Simulation summary

trigonal AsB2InP2 (11-20) [P3m1, No. 156], 3.5 Å thick film | r2SCAN+SOC | ionization potential: 5.69 eV
Zn2InSb2 [P-3m1] | HSE06 | calculated band gap: 0.00 eV
orthorhombic Co2La5Sn [Fmmm, No. 69] | PBEsol | density of states within about 0.4 eV of the Fermi level: 1.013 states/eV per atom
YbAu2 [I4/mmm], (110) surface, 10.3 Å film | SG4 (remark: doubtful) | density of states within about 0.2 eV of the Fermi level: 0.295 states/eV per atom
L12-ordered Au3Cu, substitutional hafnium on the copper site, 1 in every 8 substituted | SevenNet-l3i5 (machine-learned potential) | substitution energy: -1.70 eV
Ta3Mo [Pmma], (001) surface, 9.2 Å film | HSE06 (remark: doubtful: it includes the strain energy of another functional's geometry) | surface energy: 2.73 J/m²
ZrTi5C6 [P-3m1], B substituting for C (site 1 of 3), 1 in 24 | r2SCAN | substitution energy: 1.42 eV
monoclinic CuIn2Sb2 (001) [P21/c, No. 14], 5.6 Å thick film | PET-OMAD-S (machine-learned potential) | surface energy: 0.44 J/m²
trigonal Cd2SSe3Zn2 [P3m1, No. 156], substitutional arsenic on the selenium site (next to 4 Zn), 1 in every 12 substituted | PBEsol (remark: doubtful) | net spin moment of the cell: 0.488 μB | largest spin moment on one atom: 0.101 μB
orthorhombic CdSSeZn [Pmm2, No. 25] | HSE06 | calculated widest gap near the Fermi level: 2.034 eV | calculated gap between filled and empty levels: 2.034 eV [experiment: Cd0.5Zn0.5S0.5Se0.5 (wurtzite, P63mc): band gap = 2.43 eV (film, 300 K, optical transmission)]
tetragonal InRh2Zr2 [P4/mbm, No. 127], neutral indium-on-rhodium antisite, cell size N_atoms = 30 | PBEsol | density of states within about 0.4 eV of the Fermi level: 0.609 states/eV per atom
tetragonal AgPd2W (110) [P4/mmm, No. 123], 7.9 Å thick film | r2SCAN | surface energy: 1.90 J/m²
hexagonal iron germanium telluride [P63/mmc, No. 194], 2D sheet, layer count 1 | HSE06+D3(BJ) | net moment: 1.34 μB per atom
monoclinic AgFO (010) [C2/m, No. 12], 4.8 Å thick film | r2SCAN | calculated band gap: 0.27 eV
baddeleyite-type NOTa, substitutional selenium on the tantalum site, 1 in every 8 substituted | GW (G0W0@r2SCAN) | calculated widest gap near the Fermi level: 1.382 eV | calculated gap between filled and empty levels: 0.822 eV [experiment: undoped NOTa (P21/c): band gap = 2.4 eV]
Ba4ScPb3O12 [Im-3m] | PBEsol | density of states within about 0.4 eV of the Fermi level: 0.648 states/eV per atom